{"compound": "Ru7Al2", "space_group": "P-3m1", "system": "on the lattice of Fe7Al2", "method": "DFT (PBEsol)", "electronic density of states near the Fermi level (within about 0.2 eV) [states/eV per atom]": 0.820, "near-EF spin polarization [%]": -5.02, "maximum local spin moment [Bohr magnetons]": 0.595}
{"compound": "hcp metallic silver", "method": "DFT (PBEsol)", "mean atomic volume [Å^3/atom]": 16.7, "measured": "volume 17.81 Å³/atom (diffraction)"}
{"compound": "Al2Ga3BN6", "space_group": "P3m1", "method": "DFT-LDA", "CBM effective mass [m₀]": 0.30}
{"compound": "Mg2CdCuS4", "space_group": "R3m", "method": "r²SCAN+SOC", "remark": "doubtful: it includes the strain energy of another functional's geometry", "E_form [eV/atom]": -0.99}
{"compound": "InCu2Sb2", "space_group": "P-3m1", "method": "DFT (PBEsol)", "electron-phonon resistivity at 300 K [μΩ-cm]": 14.5}
{"compound": "Rh3ZnGa2", "space_group": "P4/mmm", "method": "r2SCAN meta-GGA", "electronic density of states near the Fermi level (within about 0.4 eV) [states/eV per atom]": 0.223}
{"compound": "fluorite ceric oxide", "system": "-4.5% biaxial strain in the (110) plane", "method": "r2SCAN meta-GGA", "E_strained − E_unstrained [meV/atom]": 53.96, "half-trace of the in-plane stress tensor (compression negative) [GPa]": -14.92}
{"compound": "NbTaCS2", "space_group": "C2/m", "system": "on the lattice of TaNbCSe2", "method": "BEEF-vdW", "electronic density of states near the Fermi level (within about 0.2 eV) [states/eV per atom]": 0.302}
{"compound": "AgAlO2", "space_group": "P63/mmc", "method": "HSE06 hybrid DFT", "calculated minimum vertical band gap [eV]": 4.145}
{"compound": "AuPdTi", "space_group": "I4mm", "system": "-1.5% biaxial strain in the (110) plane", "method": "PET-OMAD-S (machine-learned potential)", "lowest zone-centre optic mode frequency (negative when imaginary) [cm-1]": 133.5}
{"compound": "Al3PAs2", "space_group": "P3m1", "method": "DFT (PBEsol)", "transverse sound velocity vt of the polycrystalline aggregate [km s⁻¹]": 3.552, "θD^el [K]": 419.6}
{"compound": "CsRbHOCl", "space_group": "P1", "system": "+1.5% biaxial strain in the (001) plane", "method": "GAM", "mean atomic volume [Å^3/atom]": 29.2}
{"compound": "In2YCsBr6", "space_group": "R3", "method": "HISS", "calculated band gap [eV]": 4.19}
{"compound": "Ga2AgLiSe3Te", "space_group": "P1", "method": "r2SCAN meta-GGA", "remark": "without LO-TO splitting", "highest-frequency Γ mode without LO–TO splitting [cm-1]": 326}
{"compound": "HfZr2", "space_group": "P-62m", "method": "r2SCAN meta-GGA", "electronic density of states near the Fermi level (within about 0.2 eV) [states/eV per atom]": 0.798}
{"compound": "GaB2NAs2", "space_group": "P3m1", "method": "HSE06 hybrid DFT", "calculated band gap [eV]": 0.86}